Calculated properties

Within HSE06@PBE, the (100) surface plane of Zn<sub>4</sub>Se<sub>2</sub>TeS (I-42m, no. 121) (5.7 Å film) is found to have an E<sub>vac</sub> − E<sub>VBM</sub> of 6.4 eV.
Within r2SCAN, a two-dimensional crystal of PbSnO<sub>2</sub> (P4mm, no. 99) (2 layers) (remark: doubtful) is found to have an E<sub>vac</sub> − E<sub>VBM</sub> of 3.0 eV.
Within PBE, the (11-20) surface of Cs2PtCl3I3 (R3m) (4.0 Å film) is found to have an E<sub>vac</sub> − E<sub>VBM</sub> of 5.9 eV.
Within r²SCAN+D3(BJ), a two-dimensional crystal of Ga<sub>2</sub>SeS (R3m, no. 160) (3 layers) (remark: doubtful) is found to have an E<sub>vac</sub> − E<sub>VBM</sub> of 6.1 eV.
A two-dimensional crystal of Sn<sub>4</sub>S<sub>5</sub>Se<sub>3</sub> was studied in rSCAN (remark: doubtful), where its E<sub>vac</sub> − E<sub>VBM</sub> equals 6.5 eV.
The (001) surface plane of α-cristobalite-like carbon dioxide (4.2 Å film) was studied in r2SCAN, where its E<sub>vac</sub> − E<sub>VBM</sub> equals 9.7 eV.
Within HSE06@PBE, the (11-20) surface plane of Zn<sub>2</sub>STe (P3m1, no. 156) (8.1 Å film) is found to have an E<sub>vac</sub> − E<sub>VBM</sub> of 6.0 eV.
Within PBE, the (11-20) surface plane of In<sub>5</sub>NP<sub>2</sub>As<sub>2</sub> (R3m, no. 160) (4.2 Å film) is found to have an E<sub>vac</sub> − E<sub>VBM</sub> of 5.3 eV.
Within r2SCAN, a two-dimensional crystal of boron nitride (P-6m2, no. 187) (3 layers) is found to have an E<sub>vac</sub> − E<sub>VBM</sub> of 6.0 eV.
Within r2SCAN, the (100) surface plane of Pb<sub>2</sub>SSe (P4/nmm, no. 129) (4.3 Å film) is found to have an E<sub>vac</sub> − E<sub>VBM</sub> of 5.0 eV.
The (001) surface plane of rutile (titanium dioxide) (4.5 Å film) was studied in vdW-DF, where its E<sub>vac</sub> − E<sub>VBM</sub> equals 5.3 eV. Experimentally, it has an ionisation energy of 7.36 eV (single crystal, (001) face, photoelectron spectroscopy).
The (11-20) surface plane of MgZnTe<sub>2</sub> (P3m1, no. 156) (4.5 Å film) was studied in PBE, where its E<sub>vac</sub> − E<sub>VBM</sub> equals 5.8 eV.
Within PW91, a two-dimensional crystal of MoSTe (remark: doubtful) is found to have an E<sub>vac</sub> − E<sub>VBM</sub> of 5.9 eV.
A two-dimensional crystal of aluminium chloride (C2/m, no. 12) (1 layer) was studied in r²SCAN+D3(BJ), where its E<sub>vac</sub> − E<sub>VBM</sub> equals 8.3 eV.
A two-dimensional crystal of gamma-indium monoselenide (2 layers) was studied in HSE06@PBE, where its E<sub>vac</sub> − E<sub>VBM</sub> equals 6.0 eV.
A sheet of InGa5Te6 (Cm) (1 layer) was studied in rev-vdW-DF2, where its E<sub>vac</sub> − E<sub>VBM</sub> equals 5.1 eV.